First-principles data

When As1 Ga1 In1 P1 (space group Cm) ((010) in-plane biaxial strain of -3%, no out-of-plane cell relaxation) is calculated with DFT (PBEsol), the calculated band-gap energy is 0.36 eV.
When Co1 Ni1 Pt2 Si4 (space group Pm) (ε = -3% along [001], all other strain components zero) is calculated with DFT (PBEsol), the calculated band-gap energy is 0.00 eV.
We ran DFT (PBEsol) on cubic scandium dodecaboride (-1.5% (110) biaxial strain) and found that its calculated band-gap energy is 0.00 eV. When unstrained ScB12 (phase not stated) is measured, the band gap is 0 eV (a metal, no gap).
When Sb2STe2 (space group R3m) (at 1.5 GPa) is calculated with GW (G0W0 from PBE) (remark: doubtful: the step to a band edge, which was taken from another method's bands, may not hold here), the calculated band-gap energy is 0.38 eV.
When cubic aluminium phosphide (ε = +1.5% along [001], all other strain components zero) is calculated with r2SCAN meta-GGA, the calculated band-gap energy is 1.85 eV. Experiment gives unstrained AlP (F-43m) a band gap of 2.45 eV (300 K).
When rutile stannic oxide (space group P4$_{2}$/mnm) (under 4 GPa) is calculated with HSE06@PBE, the calculated band-gap energy is 2.98 eV. In experiments on SnO2 (tetragonal, P42/mnm) at ambient pressure, the band gap is 3.6 eV.
When In3ClBr2 (space group P-6m2) is calculated with DFT (PBE), the calculated band-gap energy is 1.18 eV.
We ran r2SCAN meta-GGA on FeCl$_{2}$ (iron(II) chloride) (space group C2/m) (uniaxially strained by +1.5% along [010]) (remark: not the ground state) and found that its calculated band-gap energy is 0.46 eV.
When SiC7 (space group P-43m) is calculated with GW (G0W0 from PBE), the calculated band-gap energy is 3.80 eV.
We ran LAK on Ge1 O4 Sn1 (space group Pnc2) and found that its calculated band-gap energy is 1.91 eV.
When C3 Si1 (space group P$\bar{4}$m2) is calculated with HSE06 hybrid DFT, the calculated band-gap energy is 2.60 eV.
We ran RPBE+D3 on Al2 Ga1 Sb3 (space group P3m1) (uniaxially strained by +1.2% along [0001]) and found that its calculated band-gap energy is 0.45 eV.
We ran r2SCAN meta-GGA on Cd3 Mg3 Mn2 O8 (space group Pmm2) (remark: not the ground state) and found that its calculated band-gap energy is 0.00 eV.
When Sr2TeCl2 (space group Ibam) is calculated with GLLB-SC, the calculated band-gap energy is 5.72 eV.
We ran DFT-LDA on C2 Si1 Ti1 (space group Cm) (under 1.5 GPa) and found that its calculated band-gap energy is 0.91 eV.
We ran HSE06@PBE on Ge2 N8 Si3 Sn1 (space group Pm) (uniaxially strained by +1% along [001]) and found that its calculated band-gap energy is 3.70 eV.
We ran HSE06 hybrid DFT on TiO2 (space group Fd-3m) and found that its calculated band-gap energy is 3.19 eV. As measured, TiO2 (anatase, I41/amd) has a band gap of 3.2 eV.
We ran DFT (PBE) on Ge1 Ni1 Pt1 Si1 (space group P2$_{1}$/m) (uniaxially strained by +1% along [100]) and found that its calculated band-gap energy is 0.00 eV.
When C4 Mo3 W1 (space group Pmm2) (+0.8% (001) biaxial strain) is calculated with rSCAN, the calculated band-gap energy is 0.00 eV.
We ran DFT (PBE) on HfGeO$_{4}$ (hafnium germanate) (space group Cmmm) ((001) in-plane biaxial strain of +2%, no out-of-plane cell relaxation) and found that its calculated band-gap energy is 1.62 eV.
We ran DFT (PBEsol) on Ba2ZrSnO6 (space group P4/mmm) (on the lattice of Ba2TiSnO6) and found that its calculated band-gap energy is 3.11 eV. Experimentally, unstrained BaZr0.5Sn0.5O3 (alloy, Pm-3m) has a band gap of 4.2 eV (UV-vis diffuse reflectance at room temperature).
When Au5 Rb1 (space group P6/mmm) (under +3.6% shear between [1$\bar{1}$00] and [11$\bar{2}$0]) is calculated with vdW-DF-cx, the calculated band-gap energy is 0.00 eV.
We ran DFT (PBE) on Ba2 O6 Ti1 Zr1 (space group Amm2) (keeping the Pb$_{2}$ZrTiO$_{6}$ lattice) and found that its calculated band-gap energy is 2.85 eV. In experiments on unstrained Ba2 O6 Ti1 Zr1 (alloy, Pm-3m), the band gap is 3.3 eV (diffuse reflectance).
We ran DFT (PBE) on Cr1 N4 Ti2 Zr1 (space group P2/m) and found that its calculated band-gap energy is 0.00 eV.